First-principles data

At the r2SCAN+rVV10 level, SnP2Se6 [R3] shows a compression modulus of 22 GPa.
At the r2SCAN+rVV10 level, Sr3Pd4As4 [Immm] shows a compression modulus of 83 GPa.
At the r²SCAN level, TiFe6Al6 [Immm] shows a compression modulus of 136 GPa.
At the r²SCAN level, Ti4AlN2 [Cmcm] shows a compression modulus of 185 GPa.
According to r²SCAN, ScZr9Al2 [P4/mmm] has a compression modulus of 94 GPa.
According to r2SCAN+rVV10, cubic strontium chloride has a compression modulus of 40 GPa. Experiment gives it a bulk modulus of 36 GPa (fluorite, 298 K, isothermal, from single-crystal constants, Brillouin scattering elastic constants).
According to r2SCAN+rVV10, Ca3(AsO4)2 (calcium arsenate) [R-3m] has a compression modulus of 112 GPa.
At the r²SCAN level, NaBiTi2O6 (sodium bismuth titanate) [R3] shows a compression modulus of 120 GPa.
At the r2SCAN+U level, Cu2FeO4 [Imma] shows a compression modulus of 165 GPa.
According to r²SCAN, K4Zr5O12 [P-3m1] has a compression modulus of 139 GPa.
At the r²SCAN level, inverse perovskite Sc3AlC shows a compression modulus of 106 GPa.
At the r²SCAN level, Sc6Ni2Ru [I4/mcm] shows a compression modulus of 91 GPa.
According to r2SCAN+rVV10, chalcopyrite CuInS2 [I-42d] has a compression modulus of 77 GPa. In the lab, CuInS2 (I-42d) shows a bulk modulus of 75 GPa.
According to r²SCAN, Gd2O3 (gadolinium oxide) [Ia-3] has a compression modulus of 142 GPa. In the lab, Gd2O3 (Ia-3) shows a bulk modulus of 118 GPa (cubic C-type, Birch-Murnaghan fit with free pressure derivative 13.9, uncertainty 21 GPa, high-pressure XRD).
According to r²SCAN, CeCrN2 [P21/c] has a compression modulus of 188 GPa.
According to r²SCAN, Cr3AsN [I4/mcm] has a compression modulus of 153 GPa.